We ran r2SCAN+SOC on Y8SbAs3Te4 in R-3m and found that its DOS within ~0.4 eV of EF is 0.364 states/eV per atom. When a (001) film of Ni2PtF8 (approximately 8 Å thick, indexed in the ordered unit cell, with Cl on the outermost F sites) is calculated with HISS, the largest local spin magnetic moment μ_spin is 1.792 μ_B. We ran DFT-PBEsol on Zr6Ti3VAg2 in I4mm and found that its average volume per atom is 19.1 A^3/atom. When the (100) surface of YMoN3 in Ama2 (11.2 Å film) is calculated with HSEsol, the calculated direct band gap is 2.646 eV. When a neutral Zn vacancy (site 3 of 4) in Zn7SSe6 in Imm2 (28-atom cell) is calculated with DFT-HSE06 (remark: doubtful: the moment doesn't fit the electron count, so bands are partly filled on this k-mesh), the calculated maximum bandgap in the neighbourhood of the Fermi energy is 1.780 eV, the calculated gap between the highest occupied and lowest unoccupied levels is 0.000 eV, the total spin moment ms of the cell is 1 μ_B and the largest local spin magnetic moment μ_spin is 0.241 μ_B. We ran DFT-r2SCAN on Mn2FeAl in Fm-3m (remark: not the ground state) and found that its net magnetization is 2.01 μB per atom. We ran DFT (LDA) on the Sc4HfAl2 (10-11) surface in R-3m (t_film = 8.2 Å) and found that its work function is 3.09 eV. When the (11-20) surface of CaZrNi2Sb2 in R3m (8.7 Å film) is calculated with DFT (LDA) (remark: doubtful: it includes the strain energy of another functional's geometry), the surface energy is 1.52 J/m^2. We ran DFT-PBEsol on Pb substituting for Ge in V5BGe3 in P63/mcm (8.33% Pb) and found that its DOS within ~0.4 eV of EF is 0.760 states/eV per atom. We ran PET-MAD-S 1.6 (machine-learned potential) on the (11-20) surface of SrAgCu2 in R3m (8.6 Å film) and found that its surface energy is 0.92 J/m^2. When the (001) surface of TaNbGe in Pnma (16.9 Å film) is calculated with DFT-r2SCAN, the work function is 4.29 eV. We ran PET-MAD-S 1.6 (machine-learned potential) on La substituting for Ba in Ba3SrAs in R-3m (1 in 21) and found that its substitution energy is 0.25 eV. We ran DFT-PBEsol on the CoSnF6 (10-10) surface in R-3 (t_film = 7.6 Å) and found that its surface energy is 0.64 J/m^2. We ran rev-vdW-DF2 on the (10-10) surface of Ti3Ir2Zn3 in P-62m (12.0 Å film) (remark: doubtful: it includes the strain energy of another functional's geometry) and found that its surface energy is 2.42 J/m^2. We ran DFT-r2SCAN on the NbFeIrAl (110) surface in F-43m (t_film = 8.6 Å) and found that its average distance from each atom to its closest neighbor is 2.585 Å, its film thickness measured between the outermost atomic centers is 6.603 Å and its minimum distance between any two atoms is 2.545 Å. When the (001) surface of Fe4PdNi7 in P-1 (12.3 Å film) is calculated with DFT-HSE06, the work function is 4.82 eV. We ran HSE12 on Ag4Cd2Ge2SeSTe6 in Pm (remark: doubtful: it includes the strain energy of another functional's geometry) and found that its ΔE_mix vs. Ama2 Ag2CdGeSeTe3 and Ama2 Ag2CdGeSTe3 is -0.363 meV/atom. We ran OFR2 on a neutral Rh vacancy in Ca2RhPd3Ge4 in P-4m2 (40-atom cell, from the pure elements) (remark: doubtful: it includes the strain energy of another functional's geometry) and found that its formation energy is 1.98 eV. We ran DFT-r2SCAN on a neutral Pd antisite on the Fe site in MnFePd2Ni4 in Pmm2 (32-atom simulation cell) and found that its DOS within ~0.4 eV of EF is 0.651 states/eV per atom, its spin polarization P close to the Fermi level is -54.07 %, its total spin moment ms of the cell is 39.04 μ_B and its largest local spin magnetic moment μ_spin is 3.797 μ_B. When Ga replacing Si in RuNi3Si8 in Fmmm (1/16 substitution) is calculated with DFT-HSE06, the DOS within ~0.4 eV of EF is 0.186 states/eV per atom. When Bi replacing Te (site 4 of 8) in ordered Mg0.375Cd0.625Te in Pm (1/16 substitution) is calculated with MS0 (remark: doubtful: the moment doesn't fit the electron count, so bands are partly filled on this k-mesh), the total spin moment ms of the cell is 0.778 μ_B and the largest local spin magnetic moment μ_spin is 0.208 μ_B. When SrCa2O3 in P-3m1 is calculated with DFT-HSE06, the lattice constant a is 3.482 Å, the c-axis length is 8.549 Å, the density ρ is 3.992 g cm⁻³, the average distance from each atom to its closest neighbor is 2.449 Å and the minimum distance between any two atoms is 2.433 Å. We ran PET-OMat-S (machine-learned potential) on RbAuTe in P63/mmc and found that its average volume per atom is 35.3 A^3/atom. Measurements on it find a volume of 32.81 Å³/atom (diffraction). When La4B2O3N2 in Cm is calculated with TPSS, the DOS within ~0.4 eV of EF is 0.316 states/eV per atom. When Ru replacing Mg in rocksaline MgMoN2 (1/8 substitution) is calculated with AM05 (remark: doubtful: it includes the strain energy of another functional's geometry), the substitution energy is 4.84 eV. When a neutral Ca antisite on the In site in CaInGe in P63/mmc (36-atom simulation cell) is calculated with DFT (LDA), the DOS within ~0.4 eV of EF is 0.212 states/eV per atom. We ran SevenNet-0 (machine-learned potential) on S replacing Sb in InSb in P3m1 (1/18 substitution) and found that its substitution energy is -0.65 eV. When a neutral vacant P site (site 5 of 7) in In4Al3P7 in R3m (42-atom simulation cell) is calculated with DFT-PBEsol (remark: doubtful: the moment doesn't fit the electron count, so bands are partly filled on this k-mesh), the total spin moment ms of the cell is 0.625 μ_B and the largest local spin magnetic moment μ_spin is 0.041 μ_B. When CaCuAl in P31m is calculated with DFT-PBEsol, the DOS within ~0.4 eV of EF is 0.543 states/eV per atom. We ran DFT-r2SCAN on K2SrCr2O8 in R-3m and found that its me* is 3.04 m0. When CsRb2Au3Sb2 in R-3m is calculated with PET-OMat-S (machine-learned potential), the Voigt–Reuss–Hill shear modulus is 5.72 GPa, the E_VRH is 15.20 GPa, the stiffness matrix element C11 is 22.06 GPa, the stiffness matrix element C12 is 7.20 GPa, the stiffness matrix element C13 is 11.74 GPa and the stiffness matrix element C33 is 33.90 GPa. We ran DFT-HSE06 on the (100) surface of CaPbO3 in Pnma (5.9 Å film) and found that its valence band maximum below the vacuum level is 6.65 eV.